According to Boltzmann equation in r²SCAN+rVV10, In3AgSb2Se2 in P-4m2, tetragonal (remark: without scattering by electrons) has a ratio of largest to smallest principal lattice thermal conductivity at room temperature from the phonon Boltzmann equation at the r²SCAN level of 2.50, a lattice thermal conductivity along the least conductive direction at room temperature (BTE, r2SCAN) of 0.73 W/(m·K) and an isotropically averaged lattice contribution to the thermal conductivity at room temperature (vdW-corrected r2SCAN) of 1.47 W/(m·K).

According to r²SCAN+U, V4CoNiO12 in C2, monoclinic has a calculated energy gap of 2.38 eV.

At the HSE level, scheelite lutetium vanadate shows a calculated minimum direct band gap of 4.18 eV and a calculated band-gap energy (incl. SOC) of 4.17 eV. In the lab, LuVO4 (I41/amd) shows an optical gap of 3.76 eV (at an unstated temperature, by optical absorption, on a single crystal) and a band gap of 3.8 eV (single crystal).

At the HSE level, La2Si3O9 in P6_3/m, hexagonal shows a calculated minimum direct band gap of 6.32 eV and a calculated band-gap energy (incl. SOC) of 6.11 eV.

At the HSE level, lanthanum metaborate (LaB3O6) in C2/c, monoclinic shows a calculated energy gap of 7.34 eV.

At the r²SCAN+U level, V2Cu5O10 in P2_1/c, monoclinic shows a bulk elastic modulus of 53 GPa.

According to r²SCAN, TaBi3O7 in P-1, triclinic has an optical dielectric constant calculated with r2SCAN of 5.07.

At the r²SCAN level, YKO2 in R-3m, rhombohedral shows a bulk elastic modulus of 89 GPa.

At the Meep, on r²SCAN+U with the gap of HSE06 level, Zn3Ni4Sb2O12 in C2/c shows a wire-grid polarization extinction ratio (PER) at 248 nm of 5.7 dB and a WGP transmittance T at λ = 248 nm of 80 %.

According to Boltzmann equation in r²SCAN, with Mg's mass set to 114.8, GaInMgTe4 in I-4, tetragonal (temperature: 300, mass of: Mg, mass: 114.8) has a relative coherence contribution to the lattice thermal conductivity at room temperature (BTE, r2SCAN, one element's mass changed) of 1.00 %, a relative weight of four-phonon processes in the scattering of heat-conducting phonons at room temperature after changing the mass of one atomic species (r2SCAN Boltzmann transport) of 9.0 %, a phonon mean free path at 50% cumulative lattice thermal conductivity at room temperature (BTE, r2SCAN, one element's mass changed) of 78.1 nm, a r2SCAN phonon thermal conductivity in the a direction at room temperature from Boltzmann transport theory with one element's mass artificially altered of 3.12 W/(m·K), a phonon thermal conductivity along the b axis at room temperature from r²SCAN Boltzmann transport calculations with the mass of one atomic species modified of 3.12 W/(m·K) and a phonon thermal conductivity in the c direction at room temperature from the BTE with r2SCAN force constants and one element assigned a different mass of 3.33 W/(m·K).

According to r²SCAN, Zr4SiC2(10-12) surface in P6_3/mmc, hexagonal has a surface energy of 1.89 J/m^2.

According to r²SCAN, CdMg3Se4 in Pmn2_1, orthorhombic (carriers: holes, per-atom: 0.1) has a SC transition temperature (r2SCAN, hole-doped, 0.1 h⁺/atom) of 0.7 K, a r2SCAN superconducting transition temperature from anisotropic theory with 0.1 holes per atom of 0.7 K, a r2SCAN electron-phonon coupling constant λ at a doping of 0.1 holes per atom of 0.55 and an Allen–Dynes log-average phonon frequency (0.1 holes/atom, r2SCAN) of 4.7 meV.

According to r²SCAN+rVV10, CdCu2SiS4 in I-42m, tetragonal has a mass density of 4.37 g/cm³, an energy above the convex hull of competing phases of -15 meV atom⁻¹ and a crystal binding energy relative to isolated atoms of 3.97 eV/atom. When CdCu2SiS4 (orthorhombic, Pmn21) is measured, the density is 4.27 g/cm³ (X-ray density).

According to r²SCAN, TiRhSbO6 in P312, trigonal has an E_form of -1.95 eV/atom.

At the HSE level, Sc2GeS4 in Pnma, orthorhombic shows an E_form of -1.54 eV/atom.

According to r²SCAN, AlHf4C2 in Cmcm, orthorhombic has an intraband plasma energy at the r2SCAN level of 3.61 eV, a line resistivity at 8 nm linewidth and 300 K (square cross-section, r2SCAN) of 27.9 μΩ cm, a Ziman resistivity ρ_e-ph at T = 77 K (r²SCAN) of 4.55 μΩ cm, an electron transport lifetime τ_tr at room temperature (Drude model, r2SCAN) of 11.5 fs, a temperature coefficient of the phonon-limited resistivity at room temperature of 0.407 % per K and a resistivity anisotropy ρ_max/ρ_min (r2SCAN) of 2.35.

At the r²SCAN+rVV10 level, CdBiS2Cl in Pnma, orthorhombic shows a net spin moment of 0.00 Bohr magnetons per atom.

According to Boltzmann equation in the hybrid HSE06+D3, InHg2AgTe4 in I-42m, tetragonal (temperature: 300) has a direction-averaged lattice thermal conductivity κ_lat at room temperature from the HSE06 phonon BTE of 0.933 W/(m·K), a phonon thermal conductivity κ_ph in the direction where it is lowest, from the Boltzmann equation with HSE06 at room temperature of 0.80 W/(m·K), a κ_ph anisotropy ratio (max/min, 300 K, HSE06-BTE) of 1.26, a mode-averaged relative phonon linewidth ⟨Γ/ω⟩ (HSE06 + BTE, 300 K) of 4.07 % and a wave-like tunneling fraction of κ_L at room temperature from the Boltzmann transport equation with HSE06 of 8.68 %.

According to r²SCAN, ZrHf5N6 in C2/m, monoclinic has a net spin moment of 0.00 Bohr magnetons per atom.

According to r²SCAN, Sn2Rb2O3 in R-3m, rhombohedral has an E_form of -1.57 eV/atom.

According to HSE, InTiZrN in P-3m1, trigonal has a K_HSE06 of 147 GPa, a HSE06 shear modulus G of 99 GPa and a modulus of elasticity (HSE06) of 243 GPa.

At the r²SCAN level, Th3PN3 in R-3 shows a bulk elastic modulus of 108 GPa.

According to HSE, Ti2CaSrGe2O10 in P2_1, monoclinic has a calculated energy gap of 4.53 eV.

According to AMSET without the carriers' screening of phonons (r²SCAN's bands fitted to HSE06's, with spin-orbit coupling), Cu2BeSnSe4 in I-4 has an AMSET electron drift mobility at T = 600 K of 259 cm² V⁻¹ s⁻¹, a thermoelectric power from AMSET for 10¹⁹ electrons/cm³ at 600 K of -237 μV K⁻¹, a μ_e (AMSET, 600 K, second-best axis) of 276 cm² V⁻¹ s⁻¹, an intrinsic electron–polar-phonon scattering rate at 600 K of 27.2 per ps, a Fröhlich scattering fraction for electrons in the impurity-free crystal at 600 K of 91 % and an electron conductivity σ_n at 600 K (10¹⁹ electrons/cm³, AMSET) of 243 S/cm.

At the r²SCAN, intrinsic part, bands filled at 300 K level, Sr2Ta5O9 in P4/mmm shows an unconventional spin Hall conductivity (r²SCAN, spin polarisation along the spin flow) of 29 ħ/e S/cm and a r2SCAN SHC of -26 ħ/e S/cm.

At the r²SCAN level, GaMgAgTe3 in C222_1, orthorhombic (carriers: holes, per-atom: 0.1) shows a SC transition temperature (r2SCAN, hole-doped, 0.1 h⁺/atom) of 0.3 K, a r2SCAN superconducting transition temperature from anisotropic theory with 0.1 holes per atom of 0.3 K, a r2SCAN electron-phonon coupling constant λ at a doping of 0.1 holes per atom of 0.43 and an Allen–Dynes log-average phonon frequency (0.1 holes/atom, r2SCAN) of 5.8 meV.

According to r²SCAN, ZnInGaO4 in R3m has a net spin moment of 0.00 Bohr magnetons per atom.

According to r²SCAN, for the best-conducting or the mean polarisation, 2H-tantalum(IV) telluride (remark: above a zero of ε1 at 0.63 eV that is too damped to count) has a lowest plasmon energy (best-conducting or mean polarization) of 18.90 eV.

According to r²SCAN, Ag2Si in Fm-3m, cubic has an E_form of 0.28 eV/atom.

According to r²SCAN, Ca2RaO3 in P-3m1, trigonal has a lattice thermal conductivity κ_a at room temperature from r2SCAN BTE calculations of 3.21 W/(m·K), a r2SCAN lattice thermal conductivity κ_L in the b direction at room temperature from the phonon Boltzmann equation of 3.21 W/(m·K), a c-axis phonon thermal conductivity κ_ph at room temperature (Boltzmann transport equation, r²SCAN meta-GGA) of 2.33 W/(m·K), a MFP below which phonons contribute 50% of κ_lat at room temperature (r²SCAN, BTE) of 7.4 nm, a direction-averaged phonon thermal conductivity of the isotopically pure crystal at room temperature from the Boltzmann transport equation with r2SCAN of 2.92 W/(m·K) and a four-phonon contribution to the total scattering rate of heat-carrying phonons at room temperature (BTE, r2SCAN) of 10.2 %.

According to the Bethe-Salpeter equation (on r²SCAN's bands), scheelite-type zirconium orthogermanate has an E_b^BSE (lowest singlet exciton) of 0.701 eV, a singlet–triplet energy gap ΔE_ST of 91.2 meV, a first bright exciton's oscillator strength in its most strongly absorbed polarisation of 2.5 per nm³, a total oscillator strength density of the lowest-lying bright exciton of 1.69 per nm³, an energy of the first non-dark singlet exciton relative to the lowest singlet of 0.000 meV and an energy offset ΔE of the lowest optically bright exciton from the lowest singlet state of 0.000 meV.

According to a thermal average over PBEsol's bands (fitted to HSE06's, with spin-orbit coupling), layered hexagonal MoMgN2 has an n-type conductivity effective mass from HSE06 bands of 0.549 m_e.